DFT results

Pb$_{3}$SeTe$_{2}$ (P-3m1, No. 164)
functional: evGW0@PBEsol
computed lowest direct band-gap energy E$_{dir}$: 1.031 eV

C$_{6}$H$_{6}$BIO$_{2}$ (P-1, No. 2)
functional: RS-DDH
computed lowest direct band-gap energy E$_{dir}$: 5.818 eV

Bi2Ge2O7 (Fd-3m)
functional: DD-r²SCANH
computed lowest direct band-gap energy E$_{dir}$: 4.902 eV

Cs$_{2}$AgCuBr$_{6}$ (cesium silver copper bromide) (I4/mmm, No. 139), (001)-plane biaxial strain: +1%
functional: HSE06 hybrid DFT
remark: doubtful
computed lowest direct band-gap energy E$_{dir}$: 0.548 eV

Cu$_{4}$HF$_{3}$ (Pm-3m, No. 221)
functional: GW (G0W0 from r²SCAN)
computed lowest direct band-gap energy E$_{dir}$: 0.629 eV

InSeO3H (P-1)
functional: HSE06 hybrid DFT
computed lowest direct band-gap energy E$_{dir}$: 3.624 eV
median of the optical transition energies: 8.608 eV

Sc$_{4}$SiGeO$_{10}$ (I-4m2, No. 119), under +1.5% shear between [110] and [001]
functional: r2SCAN meta-GGA
computed lowest direct band-gap energy E$_{dir}$: 3.357 eV

cubic Ba$_{2}$BiTaO$_{6}$, under 2.5 GPa pressure
functional: N12-SX
computed lowest direct band-gap energy E$_{dir}$: 3.858 eV
expt.: Ba2BiTaO6 (R-3): band gap = 3.2 eV (film, 40 nm, optical absorption)